We ran PBEsol on Co2PtSiGe (Amm2) (at 2 GPa) and found that its first-shell Co bond distance (max.) is 2.789 angstrom and its (V − V<sub>0</sub>)/V<sub>0</sub> is -1.105 %.
We ran HSE06 on Bi<sub>2</sub>CN<sub>2</sub>O<sub>2</sub> (#164) (+2.4% biaxial strain in the (10-10) plane) and found that its unit-cell parameter c is 8.387 angstrom, its volumetric mass density is 7.323 g cm⁻³, its average distance from each atom to its closest neighbor is 1.846 angstrom, its shortest N–X distance (X in the first shell) is 1.229 angstrom, its first-shell N bond distance (max.) is 1.229 angstrom and its (10-10) out-of-plane strain is -2.660 %.
When Zr<sub>4</sub>CoNi (#97) is calculated with EAM (force field), the mean atomic volume is 18 Å³ per atom.
We ran HSEsol on W<sub>3</sub>Te<sub>4</sub> (#176) and found that its mean atomic volume is 23 Å³ per atom.
We ran PBEsol on Fe<sub>3</sub>Co<sub>2</sub>PtNi<sub>6</sub> (#6) and found that its DOS within ~0.4 eV of E<sub>F</sub> is 1.082 states/eV per atom, its electron spin polarization in an energy window around E<sub>F</sub> is -44.80 % and its highest spin moment of any atom is 2.716 Bohr magnetons.
We ran PBEsol on Na2FeC5N6H4O3 (Pnnm) (-3% biaxial strain in the (001) plane) (remark: doubtful) and found that its harmonic average of the effective mass of holes over crystal directions is 5.229 m₀.
We ran r2SCAN on Pb<sub>7</sub>S<sub>5</sub>Se<sub>2</sub> (#166) (remark: doubtful) and found that its conduction-band effective mass is 0.17 m₀.
We ran PBEsol on CrRhNi<sub>2</sub> (#22) (-1.2% biaxial strain in the (001) plane) (remark: doubtful: it relaxed to a cell whose proportions differ from the given one's by over 8%) and found that its magnetic moment is 0.0 Bohr magnetons per atom.
When PbSiCl<sub>6</sub> (#225) is calculated with TASK, the conduction-band effective mass is 0.37 m₀.
We ran HSE06 on strontium diiodide (#194) and found that its theoretical bandgap energy is 3.0 eV.
When Ga<sub>5</sub>P<sub>2</sub>AsSb<sub>2</sub> (#119) (-1% biaxial strain in the (001) plane) is calculated with HSE06, the theoretical bandgap energy is 1.1 eV.
When LiHg<sub>2</sub>TlTe<sub>4</sub> (#1) is calculated with PBEsol, the E<sub>form</sub> is -0.3 eV atom⁻¹.
We ran HSE06+D3 on C10H6O6 (C2/c) and found that its shortest H–X distance (X in the first shell) is 1.009 angstrom and its first-shell H bond distance (max.) is 1.077 angstrom.
When HfCr3N2 (P4mm) is calculated with r2SCAN (remark: doubtful), the incompressibility is 137 GPa.
When MgCd<sub>3</sub>S<sub>3</sub>Se (#69) is calculated with WC (remark: doubtful: it includes the strain energy of another functional's geometry), the E<sub>form</sub> is -0.8 eV atom⁻¹.
We ran r2SCAN on Ni<sub>4</sub>ZnO<sub>8</sub> (#166) and found that its DOS within ~0.4 eV of E<sub>F</sub> is 0.289 states/eV per atom, its electron spin polarization in an energy window around E<sub>F</sub> is 11.69 % and its highest spin moment of any atom is 1.631 Bohr magnetons.
When In<sub>3</sub>Al<sub>2</sub>As<sub>2</sub>Sb<sub>3</sub> (#160) is calculated with HSE06, the theoretical E<sub>g</sub>^dir is 0.329 eV.
When CoCrRhSe<sub>4</sub> (#8) (spins parallel) is calculated with AM05, the theoretical bandgap energy is 0.0 eV.
We ran BEEF-vdW on Mg6RhPt5 (Cmmm) (-4.5% uniaxial strain along [010]) and found that its DOS within ~0.4 eV of E<sub>F</sub> is 0.279 states/eV per atom, its strain energy is 8.175 meV per atom and its uniaxial stress σ (positive in tension) is -3.692 GPa.
When a 2D sheet of UNI is calculated with HSE06 (remark: doubtful), the conduction band minimum below the vacuum level is 3.5 eV.
When MgCd<sub>3</sub>Te<sub>4</sub> (#121) (+1.5% biaxial strain in the (110) plane) is calculated with HSE06, the (110) out-of-plane strain is -1.276 %.
When Ir<sub>2</sub>Ni (#164) is calculated with WC, the DOS within ~0.2 eV of E<sub>F</sub> is 1.309 states/eV per atom and the average v<sub>F</sub> is 3.924 10⁵ m/s.
We ran PBEsol on Zn<sub>6</sub>SSe<sub>2</sub>Te<sub>3</sub> (#25) and found that its conduction-band effective mass is 0.10 m₀.
We ran SG4 on AuMg<sub>5</sub>Ga<sub>4</sub> (#166) (remark: doubtful: it includes the strain energy of another functional's geometry) and found that its E<sub>form</sub> is -0.2 eV atom⁻¹.
When Pt2AgS4 (P2/m) is calculated with TPSS, the theoretical E<sub>g</sub>^dir is 0.835 eV.
We ran PET-MAD-S 1.6+D3(BJ) (machine-learned potential) on C6H4F4Br2As2 (P-1) and found that its incompressibility is 6 GPa.
When Sr<sub>4</sub>CrFeO<sub>6</sub> (#12) (-1.6% uniaxial strain along [001]) is calculated with r2SCAN, the highest spin moment of any atom is 3.490 Bohr magnetons, the strain energy is 2.139 meV per atom and the uniaxial stress σ (positive in tension) is -2.589 GPa.
We ran EAM (force field) on Pd<sub>6</sub>AuCu (#123) and found that its incompressibility is 181 GPa.
When Pd4In3Sb (Cmmm) is calculated with r2SCAN, the volumetric mass density is 9.363 g cm⁻³, the average distance from each atom to its closest neighbor is 2.741 angstrom, the cell parameter a is 6.101 angstrom, the b is 11.38 angstrom, the unit-cell parameter c is 4.555 angstrom and the average distance from the Pd site to its 6 nearest neighbors is 2.776 angstrom.
We ran PBEsol+DMFT on RbCuF6 (R-3m) (on the lattice of RbAgF6) and found that its long-time d-shell moment in the paramagnet (maximum over sites) is 0.060 Bohr magnetons and its largest equal-time local magnetic moment of any d shell is 1.104 Bohr magnetons.
When Ga<sub>4</sub>AlP<sub>2</sub>As<sub>3</sub> (#44) is calculated with HSE12s, the strong optical absorption onset E<sub>onset</sub> at 10 μm⁻¹ is 2.882 eV, the spectral reflectance at 589 nm is 29.66 %, the real part of the complex refractive index at 589 nm is 3.392, the real part of the complex refractive index at 193 nm is 1.881 and the imaginary part of the refractive index at 193 nm is 2.881.
Experimentally, InS (Pnnm) has a smallest direct gap of 2.44 eV (single crystal, 300 K, optical measurements). When InS (Pnnm) is calculated with HSE06, the theoretical E<sub>g</sub>^dir is 2.548 eV.